lanthanum magnesium gold silicide (La2MgAu4Si3) (P-4m2)
functional: r2SCAN
heat of formation: -0.72 eV per atom

Hf4W2Al3C3 (C2/c)
functional: r2SCAN
cell volume per atom: 15.0 Å³ per atom

Sr-Ni-In compound SrNiIn6 (P4/mmm)
functional: r2SCAN
occupation n_3d per Ni atom: 8.9
nickel 3d band centre (filled states only, Fermi level at zero): -1.71 eV
occupation n_5s per In atom: 1.1
indium 5s band centre (filled states only, Fermi level at zero): -5.90 eV
occupation n_5p per In atom: 2.2
indium 5p band centre (filled states only, Fermi level at zero): -3.18 eV

strontium copper arsenide (SrCu4As2) (P4_2/mnm)
functional: r2SCAN
cell volume per atom: 16.3 Å³ per atom
experimental value: SrCu4As2 (R-3m): volume = 17.08 Å³/atom (diffraction)

K3CrS4 (Fmm2)
functional: r2SCAN+rVV10
remark: elastically unstable
elastic stiffness constant C44: -1.6 GPa
elastic stiffness constant C55: 12.6 GPa
elastic stiffness constant C66: 17.0 GPa

MgN5O2P3Sr (P2_1/c)
functional: r2SCAN
occupation n_3p per P atom: 1.4
occupied P 3p band centre relative to the VBM: -6.78 eV
occupation n_2p per O atom: 5.2
occupied O 2p band centre relative to the VBM: -4.13 eV
occupation n_2p per N atom: 4.5
occupied N 2p band centre relative to the VBM: -3.41 eV

Ag-In-Ga compound AgIn2Ga2 (Ibam)
functional: r2SCAN
nearest-neighbour bond length d(Ag–Ga): 2.72 angstrom
nearest-neighbour bond length d(In–Ga): 2.77 angstrom

barium gold fluoride (Ba8Au5F) (I-4)
functional: r2SCAN
Ba 5d projected DOS at the Fermi level (states/eV per Ba atom): 0.75
Au 5d projected DOS at the Fermi level (states/eV per Au atom): 0.023
F 2p projected DOS at the Fermi level (states/eV per F atom): 0.020

Ca-Au-Sn compound Ca2Au2Sn (Immm)
functional: r2SCAN
Im ε_inter at ħω = 3 eV: 5.5
Im ε_inter at ħω = 5 eV: 6.1

cesium thallium actinium iodide (CsTl2AcI6) (R3)
functional: r2SCAN+rVV10
calculated E_gap: 3.53 eV

LaPd4Sb2 (P42/mnm)
functional: r2SCAN
elastic stiffness constant C11: 146 GPa
elastic stiffness constant C12: 102 GPa
elastic stiffness constant C13: 102 GPa
elastic stiffness constant C33: 180 GPa
elastic stiffness constant C44: 47.3 GPa
elastic stiffness constant C66: 49.1 GPa

Pd-Cu-Au compound Pd2Cu2Au5 (P-1)
functional: r2SCAN
incompressibility: 161 GPa